Task: estimate the GGA-PBEsol result for Mo substituting for Fe in C15 ZrFe2 (Fd-3m) (1 in 16).
Answer: cell parameter a 6.956 angstrom, average distance from the dopant site to its 6 nearest neighbors 2.494 angstrom and relative change in volume per atom 1.545 %

Q: What does GFN1-xTB (tight binding) give for HfGeSi4N8 (R3m)?
A: The electron band mass is 1.31 mₑ.

Task: estimate the revTPSS result for Sb substituting for Si in Si2N2O (Cmc21) (1 in 12) (remark: doubtful: it includes the strain energy of another functional's geometry).
Answer: substitution energy 6.08 eV

Task: estimate the WC result for rock-salt ScN (Fm-3m).
Answer: V/N 11.2 Å³/atom
Experimentally, ScN (Fm-3m) has a volume of 11.39 Å³/atom (diffraction).

Task: estimate the PBE+D3(BJ) result for a freestanding sheet of HfVS₄ (No. 10) (thickness 1 layer).
Answer: density of states within about 0.2 eV of the Fermi energy 0.458 states/eV per atom, spin polarisation in the vicinity of the Fermi level 89.62 % and maximum site-projected spin moment 1.052 μ_B

Task: estimate the GGA-PBEsol result for GaAlS₃ (001) (No. 12) (film 13.5 angstroms in thickness).
Answer: calculated band-gap energy 1.26 eV

Q: What does RPBE give for a phosphorus dopant on an oxygen site (PO) (site 3 of 3) in ordered Mg₀.₇₅Zn₀.₂₅O (No. 123) (+1.6% biaxial strain in the (001) plane, 1/16 doping) (remark: doubtful: the moment doesn't fit the electron count, so bands are partly filled on this k-mesh)?
A: The cell spin magnetic moment is 0.848 μ_B and the maximum site-projected spin moment is 0.192 μ_B.

Q: What does r²SCAN give for Y₂Sc₃N₅ (110) (No. 139) (film 9.3 angstroms in thickness)?
A: The valence band maximum below the vacuum level is 3.32 eV.